DFT results

Ni7V2Ge [C2/m]
functional: r²SCAN
formation energy: -0.23 eV/atom

NiCoMnF6 [P312]
functional: r2SCAN+U
formation energy: -2.50 eV/atom

Zr4UN5 [I4/m]
functional: GGA-PBE
mass density: 8.89 g/cc
decomposition energy (negative if stable): -20 meV per atom
atomization energy per atom: 7.42 eV/atom
electronic DOS g(EF): 0.48 per eV per atom

CrTlCl3 [I4/mcm]
functional: r2SCAN+U
mass density: 4.83 g/cc

ScYbAs [I4/mmm]
functional: r²SCAN
mass density: 7.09 g/cc
decomposition energy (negative if stable): 21 meV per atom
atomization energy per atom: 4.11 eV/atom
electronic DOS g(EF): 0.65 per eV per atom

YRbTe4 [P4/nbm]
functional: HSE
calculated energy gap: 0.69 eV

yttrium nickelate (YNiO3) [Pnma]
functional: GGA-PBE
mass density: 6.03 g/cc
decomposition energy (negative if stable): 4 meV per atom
atomization energy per atom: 5.85 eV/atom

Si6C8N3F15 [P3]
functional: r2SCAN+rVV10
formation energy: -2.19 eV/atom

In2ScNaF6 [Fm-3m]
functional: GGA-PBE
volume per atom: 16.6 Å^3/atom

NiAs-type nickel(II) selenide, NM calculation
functional: r²SCAN
formation energy: -0.26 eV/atom
experiment: NiSe (phase not stated): formation enthalpy = -14.7 kcal/mol (precipitated)

zinc dichromate (ZnCr2O7) [I-4]
functional: r2SCAN+U
net magnetization: 0.00 μ_B/atom

lithium indium molybdate (LiInMo2O8) [C2/c]
functional: r2SCANh
volume per atom: 11.3 Å^3/atom
experiment: volume = 11.33 Å³/atom (diffraction)

InTl2Br3 [Amm2]
functional: DD-RSH-CAM with spin-orbit coupling
calculated excess of the smallest direct bandgap over the fundamental bandgap at the DD-RSH-CAM level: 0.04 eV

CuLa [Pm-3m]
functional: r²SCAN
volume per atom: 24.3 Å^3/atom

SnPtS [Pca2_1]
functional: r2SCAN+rVV10
volume per atom: 19.3 Å^3/atom

K2Mn2O9Se2 [R3m]
functional: r2SCAN+U
mass density: 3.94 g/cc

trititanium aluminide (Ti3Al) [Fm-3m]
functional: r²SCAN
mass density: 4.20 g/cc
decomposition energy (negative if stable): 69 meV per atom
atomization energy per atom: 4.63 eV/atom
electronic DOS g(EF): 0.84 per eV per atom
experiment: Ti3Al (P63/mmc): density = 4.2 g/cm³

BiGdLi [Pnma]
functional: r2SCAN+rVV10
largest local moment: 7.48 μB
volume magnetization μ0M: 1.26 T
unsigned degree of spin polarisation at EF: 93 %
energy by which FM order is favored over the best competing order: 52 meV per magnetic atom

Au2ScCaSi2 [P-6m2]
functional: r²SCAN
net magnetization: 0.00 μ_B/atom

Sm4Fe3PdO12 [P-1]
functional: a test of r2SCAN's magnetic order (no splitting calculated)
mean AM spin splitting at the HSE06 level: 0.000 eV

LiGaH4 [I41/a]
functional: r²SCAN
formation energy: -0.12 eV/atom

Al2TlKO4 [P2_1]
functional: r²SCAN
mass density: 5.13 g/cc
decomposition energy (negative if stable): -4 meV per atom
atomization energy per atom: 5.26 eV/atom

KInC2N4 [R-3m]
functional: r²SCAN
net magnetization: 0.00 μ_B/atom

Ba3Pd2O4Br2 [I4/mmm]
functional: rev-vdW-DF2
mass density: 6.50 g/cc
electronic DOS g(EF): 0.22 per eV per atom